First-principles data

| compound | space group | case | functional | remark | result | measured |
|---|---|---|---|---|---|---|
| Mn6RuPd | Pm-3, cubic | - | MACE-MPA-0 (machine-learned potential) | not the ground state | V/N 12.8 A^3/atom | - |
| In2AlPAs2 | P3m1, trigonal | at 3 GPa | r2SCAN meta-GGA | - | a 4.106 angstrom; c-axis length 20.21 angstrom; density 4.924 g/cm^3; average distance from each atom to its closest neighbor 2.483 angstrom | - |
| CuSnSb2 | I-42d, tetragonal | - | r2SCAN meta-GGA | - | V/N 29.5 A^3/atom | - |
| NiGeO2 | P1, triclinic | - | r2SCAN meta-GGA | - | V/N 11.7 A^3/atom | - |
| HfCuIn | P-62m | - | r2SCAN meta-GGA | - | V/N 18.0 A^3/atom | - |
| Mg2Pd5P2 | P4/mmm, tetragonal | - | HSE06 hybrid DFT | - | V/N 15.3 A^3/atom | - |
| MoNbAs3 | C2/m, monoclinic | - | PET-OMAD-S (machine-learned potential) | without LO-TO splitting | ω_max(Γ) 286 cm-1 | - |
| SrCaMg2Ag4 | Pmm2, orthorhombic | -1.2% biaxial strain in the (010) plane | r2SCAN meta-GGA | - | a 4.696 angstrom; unit-cell parameter b 7.217 angstrom; c-axis length 5.703 angstrom; density 5.222 g/cm^3; average distance from each atom to its closest neighbor 2.893 angstrom; d_min(Ca–first shell) 3.128 angstrom | - |
| TaW3Ni2 | Cmmm, orthorhombic | - | r2SCAN meta-GGA | - | θ_D^el 342.6 K | - |
| Cs2TlAlCl6 | Fm-3m, cubic | -0.75% biaxial strain in the (111) plane | r2SCAN meta-GGA | - | calculated direct band gap 4.657 eV | - |
| C4H3N3 | Pc, monoclinic | at 1.5 GPa | r2SCAN+D3(BJ) | - | a 5.431 angstrom; unit-cell parameter b 3.478 angstrom; c-axis length 10.09 angstrom; density 1.634 g/cm^3; average distance from each atom to its closest neighbor 1.137 angstrom; d_min(C–first shell) 1.076 angstrom | C4H3N3 (Pc): a = 5.723, b = 3.696, c = 10.244 Å (158 K, on the paper's own axes) |
| Pt2Zn | P63/mmc, hexagonal | - | HSE06 hybrid DFT | - | lowest Γ-point phonon frequency excluding acoustic modes (imaginary reported as negative) -69.99 cm-1 | - |
| VW4Ge3 | I4/mcm, tetragonal | +1.5% biaxial strain in the (001) plane, other dimensions held | GGA-PBEsol | - | elastic strain energy 11.65 meV atom⁻¹; half-trace of the in-plane stress tensor (compression negative) 8.333 GPa | - |
| NiGaF5 | Immm, orthorhombic | - | r2SCAN meta-GGA | - | enthalpy of formation -2.53 eV atom⁻¹ | - |
| SrCuSF | P4/nmm, tetragonal | - | GGA-PBEsol | - | low-frequency dielectric constant 12.9 | - |
| Ba4SrCdN2Bi2 | Cmmm | - | r2SCAN meta-GGA | - | V/N 30.9 A^3/atom | - |
| Bi3SbSe2Te4 | Pm, monoclinic | - | rev-vdW-DF2 | - | V/N 32.4 A^3/atom | - |
| TaV5Rh2 | P-4m2, tetragonal | +2% biaxial strain in the (001) plane | DFT-LDA | doubtful: the average over energy may be far from the value at the Fermi level itself, and can even change the other way | DOS within ~0.2 eV of E_F 0.869 states/eV per atom | - |
| NbWMo2 | Fm-3m, cubic | - | HISS | - | calculated band gap E_g 0.00 eV | - |
| C6Cl2N2S4 | P21/c, monoclinic | at 4 GPa | r2SCAN+D4 | - | m_e* 1.00 mₑ | - |
| Pt2RhCo4Ni | P4/mmm, tetragonal | - | rVV10 | - | V/N 13.0 A^3/atom | - |
| Cs2VBr4I2 | I4/mmm, tetragonal | - | SevenNet-l3i5 (machine-learned potential) | - | K_0 7 GPa | - |
| CoPd2Pt4 | R3m, rhombohedral | - | GGA-PBEsol | - | V/N 14.3 A^3/atom | - |
| AuSbO2 | R-3m, rhombohedral | -2% biaxial strain in the (0001) plane | GGA-PBEsol | - | elastic strain energy 4.364 meV atom⁻¹; half-trace of the in-plane stress tensor (compression negative) -1.879 GPa | - |